Calculated properties

GaAlB2P4 [Amm2] by DFT (LDA) => ΔE_f -0.23 eV atom⁻¹
MgCd2SSe2 [Cmc21] by PET-OMat-S+D3(BJ) (machine-learned potential) => bulk modulus 53 GPa
Nb3Co2Al3 [P-62m] by DFT-PBEsol => single-crystal elastic constant C13 134.8 GPa, single-crystal elastic constant C33 225.7 GPa, single-crystal elastic constant C44 94.89 GPa, largest atomic spin magnetic moment 0.602 μ_B, Poisson's ratio (Hill) 0.302, polycrystalline P-wave velocity 6.422 km/s
NiPt5Cu4Ga2 [C2/m] by DFT-r2SCAN => mean atomic volume 13.4 A^3/atom
Al3PAs2 [P3m1] by DFT-r2SCAN => mean atomic volume 22.0 A^3/atom
AcZn2PN4 [I-42m] by DFT-r2SCAN => mean atomic volume 12.5 A^3/atom
Li3Nb2VCo3Al3 [Imm2] by optPBE-vdW => Debye temperature (elastic) 560.8 K
W2B3 [Imm2] by DFT-r2SCAN => unit-cell edge length a 3.034 Å, unit-cell parameter b 3.082 Å, unit-cell parameter c 10.37 Å, ρ_calc 13.70 g/cm^3, average distance from each atom to its closest neighbor 1.984 Å
MgZnSn2As4 [I-4], +2% equibiaxial strain in (100) by mTASK => computed bandgap energy 1.05 eV
Al4P2AsSb [I-4] by r²SCANh => computed bandgap energy 1.96 eV
beta-HgS [F-43m], +0.5% uniaxial strain along [001] by HSEsol => computed E_g^dir 0.329 eV, energy relative to the unstrained structure 0.099 meV/atom, σ (uniaxial, tension positive) 0.252 GPa; vs experiment: HgS (F-43m): optical gap = 0.54 eV (film, absorption edge from transmission and reflection)
ZnPd2In [P4/mmm] by DFT (LDA) => ΔE_f -0.52 eV atom⁻¹
SrAlZn2Si2 [P-3m1], with the lattice vectors of SrMgZn2Si2 by DFT-r2SCAN => c-axis resistivity scaling figure of merit (ρ_0λ) 71.45 10⁻¹⁶ Ω m²
Zr4SiGe3Te2Se2 [Fmm2] by DFT-PBEsol => mean atomic volume 19.9 A^3/atom
SrLa2SnO6 [R-3], -1.5% [11-20] uniaxial strain by DFT-r2SCAN => mean lateral strain ε_lat 0.471 %
Ta2MoCu6Al3 [Cmmm] by r²SCAN+rVV10 => ΔE_f -0.11 eV atom⁻¹
Ga5B3P8 [R3m] by PET-MAD-S 1.6 (machine-learned potential) (remark: without LO-TO splitting) => top zone-centre optical mode 721 cm-1
ZnGeO3 [C2/c] by vdW-DF-cx => computed bandgap energy 2.11 eV
brownmillerite Ba2In2O5, +2.4% [100] uniaxial strain by DFT-PBEsol (remark: doubtful) => ε_s 16.5
LaScAg2F8 [I4/mmm] by SevenNet-0 (machine-learned potential) (remark: doubtful: the cell and its end members may not have kept one structure) => mixing energy relative to LaAgF4 and ScAgF4 in the P4/mmm structure 9.324 meV/atom
K4GaBr5 [I4], +1% equibiaxial strain in (001) by DFT-HSE06 => computed bandgap energy 4.37 eV
Ti3CoPt2Ge3 [R32] by DFT-HSE06 => bulk modulus 190 GPa
NaHgBiS4 [I-4] by DFT-PBEsol (remark: doubtful) => mean clamped-ion dielectric constant 6.779, polarization-averaged long-wavelength refractive index 2.604
CdGeAsSb [Cc] by r²SCAN+rVV10 (remark: doubtful: it includes the strain energy of another functional's geometry) => ΔE_f -0.04 eV atom⁻¹